Calculated properties

- zincblende cadmium(II) sulfide in F-43m, (110) surface, 10.3 Å slab: PBE+D3 EA 4.09 eV [measured: CdS (P63mc): electron affinity = 4.8 eV (single crystal, photoemission)]
- orthorhombic ordered Ga0.5Al0.5N in Pmc21, (010) surface, 16.3 Å slab: PBE0@PBE EA 2.75 eV
- orthorhombic cadmium orthosilicate in Pbam, (010) surface, 9.7 Å slab: PBEsol+D3 EA 4.73 eV
- InAs, (110) film, about 13 Å thick, with Sb for the outermost As: PBE+D2 EA 4.26 eV
- monoclinic ordered Sn0.5Ge0.5Te in C2/m, (11-20) surface, 4.3 Å slab: LDA EA 3.93 eV
- cubic argentous oxide in Pn-3m, (111) surface, 8.3 Å slab: LDA EA 5.15 eV
- PtS in P42/mmc, (101) surface, 18.3 Å film: r2SCAN EA 5.05 eV
- rocksalt silver monochloride, (001) surface, 8.2 Å slab: PBEsol EA 4.43 eV [measured: AgCl (Fm-3m): electron affinity = 3 eV]
- aluminium oxide, (100) slab, thickness ≈ 12 Å: PBE EA 2.54 eV
- rhombohedral HfSiC2 in R3m, (11-20) surface, 8.3 Å slab: PBE EA 3.03 eV
- rhombohedral indium aluminum oxide InAlO3 in R3c, (11-20) surface, 10.3 Å slab: rev-vdW-DF2 EA 5.01 eV
- ordered Al0.5Ga0.5Te, atomically thin sheet: LDA EA 3.92 eV
- trigonal ordered In0.5Al0.5P in P3m1, (11-20) surface, 6.0 Å slab: HSE06@PBE EA 4.20 eV
- monoclinic sodium aurate in C2/m, (100) surface, 8.9 Å slab: PBE0@PBE EA 3.83 eV
- In2WO6 in P42/mnm, (001) surface, 14.5 Å film: HSE06 EA 2.95 eV
- Si2As2O in Cmc21, (010) surface, 12.6 Å film: PBEsol EA 4.53 eV
- orthorhombic zinc orthosilicate in Pbam, (010) surface, 14.1 Å slab: PBE EA 3.71 eV
- monoclinic ordered GeS0.5Te0.5 in Cm, (010) surface, 4.0 Å slab: optB88-vdW EA 4.18 eV
- orthorhombic ordered Sn0.5Si0.5O2 in Cmmm, (010) surface, 6.4 Å slab: PBE+D3 EA 6.24 eV
- ordered Mo0.5W0.5S2, atomically thin sheet: PBE EA 3.96 eV
- monoclinic ordered Ge0.5Si0.5O2 in P21/c, (001) surface, 4.7 Å slab: PBE EA 3.98 eV
- wurtzite GaN in P63mc, (10-10) surface, 8.4 Å film: PBE EA 4.17 eV [measured: electron affinity = 4.06 eV ((10-10) face, scanning tunnelling spectroscopy in vacuum)]
- Na2BrF in P4/mmm, (110) surface, 8.4 Å film: HSE06@PBE EA 1.84 eV
- orthorhombic ordered Sn0.25Si0.25Ge0.5 in Fmm2, (010) surface, H-terminated 4.9 Å slab: PBEsol EA 3.68 eV
- germanium oxide, (101) slab, thickness of about 7 Å, with substitution of the outermost O by S: LAK EA 4.99 eV
- monoclinic ordered Zr0.5Ti0.5S2 in P21/m, (010) surface, 7.3 Å slab: PBE EA 5.02 eV
- monoclinic ordered In0.4Ga0.4Al0.2P in Cm, (010) surface, 6.0 Å slab: PBEsol EA 4.93 eV
- tetragonal yttrium scandium indium nitride YSc2InN4 in I-4m2, (100) surface, 11.6 Å slab: LDA EA 2.86 eV
- rhombohedral lithium aluminum disulfide in R3m, (11-20) surface, 7.5 Å slab: PBEsol EA 3.62 eV
- ordered Ba0.75Ca0.25BiS2F, atomically thin sheet: HSE06@PBE (remark: doubtful) EA 4.31 eV
- trigonal titanium(IV) oxide in P3121, (10-11) surface, 7.8 Å slab: PBEsol EA 4.59 eV [measured: TiO2 (phase not stated): electron affinity = 3.9 eV]
- trigonal ordered CdSe0.5Te0.5 in P3m1, (11-20) surface, 6.8 Å slab: PBE EA 3.98 eV